DFT results

Formula, Symmetry, Case, Functional, Remark, Result, observed
NbP, "P-6m2, No. 187", -, PBEsol, -, compression modulus 200 GPa, NbP (I41md): bulk modulus = 207 GPa (synchrotron XRD in a diamond anvil cell)
Ta3NbO10, Pm, "-3.6% biaxial strain in the (010) plane, other dimensions held", PBE, -, E_strain 57.31 meV per atom; average in-plane stress (tensile positive) -13.54 GPa, -
D023 MnPd3, -, ferromagnetic (100) sheets with alternating magnetization, PBE, doubtful, density of states N(E) averaged over approximately E_F ± 0.4 eV 0.767 states/eV per atom, -
PbMgSe2, "P3m1, No. 156", -, rSCAN, -, calculated minimum direct energy gap 1.873 eV, -
PtPdSn8, "C222, No. 21", [100] axis strained uniaxially by +1%, PBEsol, -, lattice parameter along the a axis 6.482 Å; b lattice parameter 11.34 Å; lattice constant c 6.384 Å; volumetric mass density 8.851 g/cm3; average distance from each atom to its closest neighbor 2.780 Å; shortest Sn–X distance (X in the first shell) 2.779 Å, -
K2AuAs, "Cmcm, No. 63", +1% equibiaxial strain in (001), PBE, -, volume per atom 30.9 Å3/atom, -
Al2B3N5, "C2, No. 5", +3% equibiaxial strain in (001), PBEsol, -, lattice parameter along the a axis 8.850 Å; b lattice parameter 4.075 Å; lattice constant c 6.160 Å; volumetric mass density 3.306 g/cm3; average distance from each atom to its closest neighbor 1.655 Å; shortest Al–X distance (X in the first shell) 1.861 Å, -
ordered ZnSn0.5Ge0.5N2, "Pc, No. 7", -1% equibiaxial strain in (010), PBE, -, longest Zn–X distance (X = first-shell neighbor) 2.120 Å; out-of-plane strain ε_⊥ for the (010) orientation 0.763 %, -